First-principles data

Within DFT (LDA), 211 MAX phase AlCTi₂ is found to have a volume of 13.3 Å³ per atom.
Within MS2, β-iron disilicide is found to have a volume of 12.2 Å³ per atom. Measurements on it find a volume of 12.54 Å³/atom (diffraction).